Simulation summary

crystal	symmetry	system	theory	average volume per atom [Å3/atom]	experiment
TiFeCoPt	P4mm	-	DFT (PBE)	13.6	-
AgAlTe2	Amm2	-	DFT-LDA	25.6	AgAlTe2 (I-42d): volume = 29.31 Å³/atom (diffraction)
PtCuAl2	P2/m	ε_biax = +3% in the (001) plane	DFT-LDA	14.1	-
1T-tantalum disulphide	-	+0.5% uniaxial deformation along [1-100]	DFT-LDA	17.8	unstrained TaS2 (Fmm2): volume = 35.06 Å³/atom (diffraction)
LuZn3PAs2	P-6m2	-	DFT-LDA	23.6	-
Bi2IrAlO6	P4/mmm	-	DFT (PBEsol)	11.5	-
Pb2HgSn2Te5	P4mm	-	DFT-LDA	29.8	-
ordered CoAuIn1.5Al1.5	Pm	ε_biax = -1.2% in the (001) plane	DFT (PBE)	17.9	-
LaAuAl3	I4mm	under 3 GPa pressure	MACE-MPA-0 (machine-learned potential)	20.3	-
Ti2NbTa2C5	R3m	+1% biaxial strain in the (10-10) plane	MACE-MPA-0 (machine-learned potential)	11.0	-
ordered PbS0.5Se0.5	P4/mmm	-	WC	27.5	-
Li4AsH	I41/a	-2.25% uniaxial strain along [001]	DFT (PBEsol)	14.7	-